Formula & Symmetry & System & Method & Remark & Result & measured \\
\hline
MoNiO₄ & Cmcm, No. 63 & parallel magnetic moments & rVV10+U & - & largest spin moment on one atom 1.820 μB & MoNiO4 (C2/m): ordered moment 1.62 μB (for Ni, 1.5 K, neutron powder diffraction) \\
HgS₆Se₂Zn₇ & P3m1, No. 156 & - & Stillinger-Weber (force field) & - & shear modulus (Hill average) 28.83 GPa; Young's modulus (Hill average) 77.44 GPa; elastic constant C11 119.0 GPa; elastic constant C12 61.65 GPa; elastic constant C13 61.28 GPa; elastic constant C33 135.2 GPa & - \\
Cu₅Ir₃Ti₈ & P4mm, No. 99 & keeping the Ti₈Co₃Cu₅ lattice & GGA-PBEsol & - & density of states within about 0.4 eV of the Fermi level 0.802 states/eV per atom & - \\
B₂GaSb₃ & Imm2, No. 44 & - & CAM-B3LYP & - & computed smallest direct gap 3.820 eV & - \\
Ag₂S₃Si & P2₁/c, No. 14 & +2% strain applied along the [010] axis & GGA-PBEsol & - & volume 21 Å³ per atom & - \\
N & Immm, No. 71 & at p = 3 GPa & r²SCAN & - & mean electron mass 1.55 electron masses & - \\
CrFe₃NiPt & Pm, No. 6 & - & vdW-DF2 & doubtful & density of states within about 0.2 eV of the Fermi level 0.972 states/eV per atom; spin polarisation near the Fermi level -24.36 %; largest spin moment on one atom 2.519 μB & - \\
Au₄Cs₆KP₄Rb & Cm, No. 8 & - & HSE & - & mean electron mass 0.37 electron masses & - \\
AgCuNbW & Pmm2, No. 25 & - & MS-B86bl & doubtful: it includes the strain energy of another functional's geometry & energy of formation 0.4 eV per atom & - \\
N₂Sn₂TiY₃ & P3m1, No. 156 & - & HSE & - & energy of formation -1.1 eV per atom & - \\
C9H5N & P-1 & at 3 GPa & r²SCAN+D3(BJ) & doubtful & mean electron mass 3.12 electron masses & - \\
V2S3 & R-3c & - & PET-OMAD-S (machine-learned potential) & - & volume 15 Å³ per atom & - \\
AuRuSc₂ & Fm3̄m, No. 225 & - & r²SCAN & - & density 9.068 g/cm³; mean distance to the nearest neighbour 2.847 Å; lattice constant a 6.574 Å; mean distance from the Au site to its 8 nearest neighbours 2.847 Å & - \\
Mn4FePtNi4 & P4mm & - & OFR2 & - & net moment 2.0 μB per atom & - \\
P₄Sn₃ & P4̄3m, No. 215 & (111) biaxial strain, ε = +0.8% & PET-OMAD-S+D3(BJ) (machine-learned potential) & - & volume 23 Å³ per atom & - \\
γ-GeTe & Pnma, No. 62 & at p = 1 GPa & r²SCAN+rVV10 & - & lattice constant a 11.81 Å; lattice constant b 4.177 Å; lattice constant c 4.177 Å; density 6.454 g/cm³; mean distance to the nearest neighbour 2.951 Å; change in volume -4.183 % & GeTe (rhombohedral, R3m) at ambient pressure: density 6.19 g/cm³ \\
AuBaF₆Ni & C2, No. 5 & - & HLE16 & doubtful: the cells may be in different spin or electronic states, so their differences needn't come from the stated change & net moment 0.1 μB per atom & - \\
BaO₅PbZr & C2/c, No. 15 & +1% (100) biaxial strain, out-of-plane dimension fixed & MACE-MPA-0 (machine-learned potential) & - & energy relative to the unstrained cell 2.139 meV/atom; mean in-plane stress, positive in tension 1.933 GPa & - \\
GaRe₂Ta & P4/mmm, No. 123 & - & WC & - & energy of formation 0.0 eV per atom & - \\
Al₆In₂N & Fm3̄m, No. 225 & - & GGA-PBEsol & - & density 4.456 g/cm³; mean distance to the nearest neighbour 2.294 Å; lattice constant a 8.455 Å; mean distance from the Al site to its first shell of neighbours 2.096 Å & - \\
Ga₆LaNi₃Pt & Amm2, No. 38 & - & r²SCAN+rVV10 & - & energy of formation -0.6 eV per atom & - \\
Bi₂GeSb₂Te₇ & P3m1, No. 156 & - & SCAN & - & computed band gap 0.4 eV & - \\
CoIrMgSn & F4̄3m, No. 216 & (110) biaxial strain, ε = -3% & GGA-PBEsol & - & density 11.47 g/cm³; mean distance to the nearest neighbour 2.590 Å; shortest distance from Ir to its first shell of neighbours 2.602 Å; longest distance from Ir to its first shell of neighbours 2.693 Å; strain normal to the (110) plane 2.460 % & - \\
Cd₃Te₄Zn & Pm3̄m, No. 221 & - & PET-OMat-S (machine-learned potential) & - & longitudinal speed of sound in a polycrystal 3.311 km/s; transverse speed of sound in a polycrystal 1.791 km/s; elastic Debye temperature 196.4 K & - \\
HfIrMn & Imma, No. 74 & - & GGA-PBEsol & - & net moment 0.0 μB per atom & - \\
GeHfNiSi & P4/nmm, No. 129 & - & MACE-MPA-0 (machine-learned potential) & - & bulk modulus 125 GPa & - \\
D03 AlFe₃ & - & (111) biaxial strain, ε = -1% & r²SCAN & doubtful & volume 12 Å³ per atom & - \\
Ga₂S₃ & I4₁md, No. 109 & -1% strain applied along the [001] axis & PBEsol+D3 & - & hole mass (harmonic mean over directions) 0.691 m_e & - \\
BaCaAl4Se4Te4 & C222 & +1.5% uniaxial strain along [010] & PET-OMAD-S (machine-learned potential) & - & energy relative to the unstrained cell 0.758 meV/atom; uniaxial stress, positive in tension 0.538 GPa & - \\
Zn2GePbP4 & I-4 & - & r²SCAN & - & volume 22 Å³ per atom & - \\
Al₂LaLuO₆ & P4/mmm, No. 123 & at p = 6 GPa & HSE & - & computed band gap 4.7 eV & - \\
MoFe3B4 & Pm & - & PBEsol+DMFT & - & largest lasting moment of a d shell in the paramagnet 1.117 μB; largest instantaneous moment of a d shell 1.995 μB; mass enhancement of the quasiparticles 2.313 & - \\